Computed values

Ni4Si3Ge [Pm], -1.5% biaxial strain in the (001) plane by DFT (PBE) → theoretical band gap 0.00 eV
TaTi3C4 [P-43m] by DFT (PBE) (remark: doubtful: it includes the strain energy of another functional's geometry) → formation energy per atom -0.24 eV/atom
cubic SrZrO3 [Pm-3m] by DFT (PBEsol) → atomic volume 14.1 Å^3/atom [experiment: SrZrO3 (Pnma): volume 13.79 Å³/atom (diffraction)]
Na3VAs2Cl2 [Fmm2] by DFT (PBE) → atomic volume 29.7 Å^3/atom
WMo3 [P2/m], +3% biaxial strain in the (001) plane by PET-MAD-S 1.6 (machine-learned potential) → E(ε) − E(0) 31.18 meV atom⁻¹, direction-averaged in-plane stress σ_ip (positive for tension) 10.23 GPa
WVN2 [Pmm2] by DFT (PBEsol) → lowest Γ-point phonon frequency excluding acoustic modes (imaginary reported as negative) 217.7 1/cm
Mg3Sb [Pm-3m] by LDA (VWN) (remark: doubtful) → Fermi velocity averaged over the Fermi surface 8.915 10⁵ m/s
CuSbCl4 [P2/m] by PBEsol+D3 → electron effective mass m* 0.67 m₀
CaCu5-type LaCo5, (11-20) biaxial strain, ε_∥ = +2.4%, ε_⊥ = 0 by DFT (PBEsol) → theoretical band gap 0.00 eV
Sc5Al3N8 [R-3m], P = 8 GPa by r2SCAN meta-GGA → hole effective mass (harmonic mean over directions) 0.446 m₀
InBN2 [P-6m2] by rev-vdW-DF2 → atomic volume 12.0 Å^3/atom
TaNb2P3 [I4/mmm] by r2SCAN meta-GGA → calculated density 7.852 g/cm³, nearest-neighbor distance averaged over all atoms 2.494 angstrom, cell length a 3.575 angstrom, c-axis length 15.22 angstrom, mean bond length between the P site and its 6 nearest neighbours 2.532 angstrom